DFT results

GaMn<sub>4</sub>Sb (P-6m2, hexagonal); r2SCAN; mean atomic volume 16 Å3/atom
KSr5Ti4V2N12 (P4mm); r2SCAN; mean atomic volume 14 Å3/atom
Al<sub>2</sub>SeF<sub>4</sub> (Cmcm, orthorhombic); r²SCAN+rVV10; mean atomic volume 17 Å3/atom
Cu3Mg2SbO6 (P63/mcm); r²SCAN+U; mean atomic volume 12 Å3/atom
ZrO2 (Pnma), no spin; r²SCAN+rVV10; mean atomic volume 12 Å3/atom [experiment: ZrO2 (P21/c): volume = 11.72 Å³/atom (diffraction)]
TiInO (C2, monoclinic); r2SCAN; mean atomic volume 16 Å3/atom
Zn<sub>3</sub>Be<sub>3</sub>P<sub>4</sub> (Pmm2, orthorhombic); PBEsol; mean atomic volume 16 Å3/atom
CaHfO (Cmcm); r2SCAN; mean atomic volume 17 Å3/atom